Calculated properties

Q: What does r2SCAN+rVV10 give for HoLuS3 (space group R3c)?
A: The cell volume per atom is 24.1 A^3/atom.

Task: estimate the r2SCAN result for CrMn3Co2Ge2 (space group P-4m2).
Answer: cell volume per atom 12.2 A^3/atom

Task: estimate the r2SCAN+rVV10 result for Na2CuTe2 (space group I4/mmm).
Answer: cell volume per atom 26.0 A^3/atom

Q: What does PBE give for LiTaSiO5 (space group Cc)?
A: The cell volume per atom is 12.3 A^3/atom.
Measurements on LiTaSiO5 (P21/c) find a volume of 11.91 Å³/atom (diffraction).

Task: estimate the r2SCAN result for Mg3Sn2P4Te (space group P1).
Answer: cell volume per atom 26.5 A^3/atom

Q: What does r2SCAN give for HfVCo (space group Cmcm)?
A: The cell volume per atom is 14.6 A^3/atom.

Task: estimate the r2SCAN result for LiMg5Ni2O8 (space group P4/mmm).
Answer: cell volume per atom 8.9 A^3/atom

Q: What does PBE give for Heusler LiNi2Sn?
A: The cell volume per atom is 13.6 A^3/atom.
Experiment gives LiNi2Sn (Fm-3m) a volume of 13.25 Å³/atom (diffraction).

Q: What does r2SCAN+rVV10 give for Lu2SnTe4 (space group P63/mmc)?
A: The cell volume per atom is 32.8 A^3/atom.

Q: What does r2SCAN+rVV10 give for CsPb2InO6 (space group Cmcm)?
A: The cell volume per atom is 20.3 A^3/atom.

Q: What does r2SCAN give for NaMnS2 (space group C2/m)?
A: The cell volume per atom is 18.7 A^3/atom.

Q: What does HSE06 give for B5PS4 (space group P3m1)?
A: The cell volume per atom is 15.0 A^3/atom.

Task: estimate the PBE result for MnNiP (space group Pnma).
Answer: cell volume per atom 11.4 A^3/atom

Task: estimate the r2SCAN result for NaLaS2 (space group P21/c).
Answer: cell volume per atom 23.8 A^3/atom

Q: What does PBE give for K2NaMoF6 (space group Fm-3m)?
A: The cell volume per atom is 16.2 A^3/atom.
When it is measured, the volume is 15.36 Å³/atom (diffraction).

Q: What does r2SCAN0 give for elpasolite Rb2NaYF6?
A: The cell volume per atom is 17.0 A^3/atom.
When it is measured, the volume is 17.59 Å³/atom (diffraction).